First-principles data

According to HSE06@PBE, KBr (potassium bromide) (Fm-3m, cubic) (cell parameters taken from KCl) has a calculated smallest direct gap of 6.030 eV. Measurements on unstrained KBr (rock-salt, Fm-3m) find a band gap of 7.5 eV (approximate). At the optB88-vdW level, AlGaSeS (P3m1, trigonal) shows a calculated smallest direct gap of 1.698 eV. According to PBE+D3(BJ), GaSb3STe5 (R3m, rhombohedral) has a formation energy of -0.15 eV/atom. According to rev-vdW-DF2, MnSTe (P-6m2) has a formation energy of -0.28 eV/atom. At the PBE+D3 level, As2O2BrI (P4mm) shows a calculated smallest direct gap of 1.256 eV. According to PBE, AlZnPd (F-43m, cubic) has a lowest optical phonon at the zone centre (negative if imaginary) of 185.1 cm⁻¹. According to PBEsol, Zn3FeC4 (Immm, orthorhombic) has a formation energy of 0.76 eV/atom. According to PBEsol, Ru2NbTa (P4/mmm, tetragonal) (-1.5% isotropic strain within the (100) plane) has a lattice constant c of 6.727 Å, a density of 12.89 g/cm³, a mean distance to the nearest neighbour of 2.686 Å, a shortest distance from Nb to its first shell of neighbours of 2.787 Å, a longest distance from Nb to its first shell of neighbours of 3.065 Å and a strain normal to the (100) plane of 1.488 %. At the PBE+D3(BJ) level, ScB5N6 (P-6m2, hexagonal) shows a density of 2.409 g/cm³, a mean distance to the nearest neighbour of 1.588 Å, a lattice constant a of 2.750 Å, a lattice constant c of 19.27 Å and a mean distance from the Sc site to its 3 nearest neighbours of 1.588 Å. At the PBE level, InGaSb2 (P3m1) (remark: doubtful) shows a shear modulus (Hill average) of 22.56 GPa, a Young's modulus (Hill average) of 56.89 GPa, an elastic constant C11 of 71.51 GPa, an elastic constant C12 of 26.03 GPa, an elastic constant C13 of 18.76 GPa and an elastic constant C33 of 86.69 GPa. According to PBE, Mg3Zn4O7 (R3m) (R3m order with 29% unlike pairs) has a formation energy of -1.95 eV/atom. At the PBEsol level, a nanosheet of Ti2Cl3Br3 shows a density of states within about 0.2 eV of the Fermi level of 0.451 states/eV per atom, a spin polarisation near the Fermi level of 99.59 % and a largest spin moment on one atom of 0.728 μB. According to r2SCAN+SOC, B-α caesium tin iodide (+1.6% uniaxial deformation along [001]) has a volume of 49.3 Å³/atom. In experiments on unstrained CsSnI3 (Pnma), the volume is 43.59 Å³/atom (300 K, diffraction). At the GLLB-SC level, a sheet of CuAlTe2 shows an electron effective mass of 0.20 m_e. At the PW91 level, ZnCdTe2 (P-4m2, tetragonal) (-1% isotropic strain within the (001) plane) shows a hole mass (harmonic mean over directions) of 0.153 m_e, an energy relative to the unstrained cell of 1.027 meV/atom and a mean in-plane stress, positive in tension of -0.502 GPa. According to PBE+D3(BJ), MoWSe2Te2 (Pm, monoclinic) has a lattice constant a of 6.123 Å, a lattice constant b of 3.375 Å, a lattice constant c of 12.91 Å, a density of 8.625 g/cm³, a mean distance to the nearest neighbour of 2.612 Å and a β of the conventional cell of 90.12 °. At the PBEsol level, MoW2Nb (Cmm2, orthorhombic) shows a density of states within about 0.2 eV of the Fermi level of 0.417 states/eV per atom and a mean Fermi velocity of 7.296 10⁵ m/s. At the PBE+D3(BJ) level, HfTe5 (hafnium pentatelluride) (Cmcm, orthorhombic) (+2% isotropic strain within the (010) plane) shows an energy relative to the unstrained cell of 6.979 meV/atom and a mean in-plane stress, positive in tension of 1.826 GPa. At the RPBE level, Ni (nickel) shows a magnetic moment of 0.66 μB/atom. As measured, Ni (Fm-3m) has a saturation moment per atom of 0.6 μB (fcc). At the Stillinger-Weber (force field) level, 2H-zinc(II) sulfide (+0.75% uniaxial deformation along [0001]) shows an energy relative to the unstrained cell of 0.226 meV/atom and a uniaxial stress, positive in tension of 0.477 GPa. At the PET-OMAD-S+D3(BJ) (machine-learned potential) level, MgZnSe2 (P3m1) shows a formation energy of -0.87 eV/atom. According to PBE, SnInAu2Co (P3m1, trigonal) has a volume of 21.0 Å³/atom. At the rVV10 level, Al2KRbCl8 (Cmmm, orthorhombic) shows a calculated band gap of 3.49 eV. At the PBEsol level, GeSi2O6 (C222, orthorhombic) shows a volume of 14.9 Å³/atom.